Computed values

Ga4Al3As6Sb in No. 119, C dopant on an As site (site 3 of 3), with 16.7% carbon by PBEsol → lattice constant a 3.916 Å, lattice constant c 39.52 Å, mean distance from the doped site to its 4 nearest neighbours 2.122 Å, change in volume per atom -8.551 %
2H-zinc monoselenide by MACE-MPA-0 (machine-learned potential) → volume 23.8 Å³ per atom [measured: volume = 22.39 Å³/atom (diffraction)]
Ta2CN in P3m1, neutral C vacancy, 36-atom cell by r²SCAN → density of states within about 0.4 eV of the Fermi level 0.448 states/eV per atom
β-tin Si in I41/amd, neutral Si vacancy, 32-atom cell by LDA (remark: doubtful: the k-mesh, or the interpolation on it, may be too coarse) → density of states within about 0.4 eV of the Fermi level 0.367 states/eV per atom
BaSr2Sn3O9 in No. 164 by PBE → density 6.406 g/cm³, mean distance to the nearest neighbour 2.221 Å, lattice constant a 5.836 Å, lattice constant c 7.142 Å, mean distance from Ba to its 12 nearest neighbours 2.938 Å, mean distance from Sr to its 12 nearest neighbours 2.907 Å
Si5C3 in P-43m, neutral C interstitial, 32-atom cell, C-rich by PET-OMat-S (machine-learned potential) → formation energy 1.66 eV
rhombohedral Sb in R-3m, (11-20) surface, 17.5 Å film by PBE → density of states within about 0.2 eV of the Fermi level 0.339 states/eV per atom
Fe5Ni in No. 166 by MEAM (force field) → lowest optical phonon at the zone centre (negative if imaginary) 68.64 cm⁻¹
Tl2CdGeTe4 in No. 121, (100) slab, d_slab = 8.3 Å by PBEsol → ionization potential 5.28 eV
rhombohedral perovskite lanthanum cobaltate, Ni dopant on a Co site, 1 in every 8 substituted by PBEsol (remark: doubtful) → density of states within about 0.4 eV of the Fermi level 0.568 states/eV per atom, spin polarisation near the Fermi level -47.50 %
GeHfSiN4 in No. 6 by r²SCAN (remark: doubtful: it includes the strain energy of another functional's geometry) → energy of mixing from GeSi2N4 and GeHf2N4 in the Pm structure 45.30 meV/atom
Ta2TiVC4 in No. 12, (010) slab, d_slab = 4.6 Å by r²SCAN (remark: doubtful: it includes the strain energy of another functional's geometry) → surface energy 3.67 J/m²
Cr3Si-type trimolybdenum silicide, neutral interstitial H atom, 32-atom host supercell, Si-rich regime by PBE → formation energy 1.11 eV
TiWN in P3m1 by r²SCAN → density of states within about 0.4 eV of the Fermi level 0.421 states/eV per atom
TiSiC2 in No. 160, neutral C monovacancy (next to 1 Si and 3 Ti), cell size N_atoms = 28 by PBEsol+U → computed widest gap near the Fermi level 0.454 eV, computed gap between filled and empty levels 0.080 eV
Zn2Ga3AlO8 in R-3m, neutral O vacancy (next to 3 Ga and 1 Zn), 28-atom cell, from the pure elements by PBEsol → formation energy 4.94 eV
La3FeO6 in R3 by r²SCAN → largest spin moment on one atom 3.920 μB
MoReSe4 in No. 12, sheet, layer count 2 by r²SCAN+rVV10 → density of states within about 0.2 eV of the Fermi level 0.463 states/eV per atom
Cu2GaAlO4 in No. 164, neutral Cu monovacancy, 32-atom simulation cell, with respect to the elemental phases by r²SCAN+D3(BJ)-ATM (remark: doubtful: it includes the strain energy of another functional's geometry) → formation energy 1.32 eV
CoCuAs4 in No. 2 by PET-OMat-S (machine-learned potential) → lowest optical phonon at the zone centre (negative if imaginary) 74.53 cm⁻¹
trilithium hexafluoroferrate (Li3FeF6) in No. 162 by LDA → computed widest gap near the Fermi level 1.246 eV
Ga4AlAs5 in No. 160, neutral As monovacancy (site 4 of 5), 40-atom simulation cell, with respect to the elemental phases by PET-OMat-S+D3(BJ) (machine-learned potential) → formation energy 3.51 eV
TaNbW2O8 in No. 65, (010) slab, d_slab = 7.0 Å by LDA → mean distance to the nearest neighbour 1.929 Å, distance between the film's outermost nuclei 7.037 Å, shortest distance between two atoms 1.836 Å
zinc-blende InSb in F-43m, (110) surface, 11.7 Å film by HSE06 → electron affinity 3.83 eV [measured: electron affinity = 4.59 eV (single crystal, (110) face, photoelectric threshold minus gap)]